As measured, GeO2 (rutile, P42/mnm) at ambient pressure has a band gap of 4.68 eV (10 K, optical absorption). We ran GW (G₀W₀@LDA) on rutile GeO2 in P4_2/mnm (under an applied pressure of 10 GPa) and found that its calculated energy gap is 4.3 eV.
When NbO2 in I4_1/amd ((110)-plane biaxial strain: -1.5%, cell clamped out of plane) is calculated with DFT-LDA, the electronic DOS in a window of about ±0.2 eV centered on the Fermi energy is 0.219 states/eV per atom, the ΔE vs. the undeformed cell is 7.128 meV/atom and the mean biaxial stress (tension positive) is -7.028 GPa.
We ran DFT (PBE) on BaSr2MgGe2O8 in P-3m1 (-1.5% biaxial strain in the (0001) plane) and found that its ΔE vs. the undeformed cell is 4.011 meV/atom and its mean biaxial stress (tension positive) is -3.064 GPa.
When HTT La2CuO4 is calculated with PW91, the electronic DOS in a window of about ±0.2 eV centered on the Fermi energy is 0.157 states/eV per atom.
We ran DFT (PBEsol) on LiH in Fm-3m (+1% biaxial strain in the (001) plane) and found that its calculated minimum direct energy gap is 2.724 eV.
We ran GLLB-SC on a 2D slab of Sr3SO6 (remark: doubtful) and found that its directional harmonic mean hole mass ⟨1/mh*⟩⁻¹ is 1.940 m0.
In experiments on unstrained V3Si (cubic, Pm-3n), a = 4.725 Å and the density is 5.74 g/cm³ (theoretical density). We ran r2SCAN meta-GGA on A15 V3Si in Pm-3n (+1% biaxial strain in the (111) plane) and found that its unit-cell parameter a is 4.692 angstrom, its density is 5.818 g/cm^3, its average nearest-neighbour interatomic distance is 2.415 angstrom, its shortest Si–neighbor distance in the first coordination shell is 2.622 angstrom, its maximum first-shell Si–neighbour separation r_max is 2.624 angstrom and its strain component in the direction normal to (111) is -1.082 %.
We ran r2SCAN+rVV10 on Pb2TiSnO6 in P4/mmm and found that its calculated minimum direct energy gap is 2.768 eV.
When GeSiO4 in P6_3mc (under an applied pressure of 10 GPa) is calculated with DFT (PBEsol), the calculated energy gap is 4.7 eV.
We ran PBE+D3(BJ) on a sheet of As2Te3 and found that its ionization potential is 4.7 eV.
We ran DFT (PBE) on In2Al4N5Sb in P3m1 (under an applied pressure of 1 GPa) and found that its calculated energy gap is 0.0 eV.
We ran SevenNet-0 (machine-learned potential) on Cu2CdHfO4 in I4mm (remark: without LO-TO splitting) and found that its highest-frequency Γ mode without LO–TO splitting is 510 1/cm.
When KNaH2 in P4/mmm is calculated with r2SCAN meta-GGA (remark: doubtful), the lowest ω_opt(Γ) (< 0 if imaginary) is -215.7 1/cm.
When CdHgPBr in Pmm2 is calculated with vdW-DF-cx, the electron band mass is 0.13 m0.
Experiment gives Sb2Te3 (R-3m) a volume of 31.24 Å³/atom (diffraction). When beta-Sb2Te3 in C2/m is calculated with DFT-LDA, the average volume per atom is 31 Å³ per atom.
We ran rev-vdW-DF2 on SnZnS2 in R3m ((0001) in-plane biaxial strain of +1.2%) (remark: doubtful) and found that its mean biaxial stress (tension positive) is 1.225 GPa.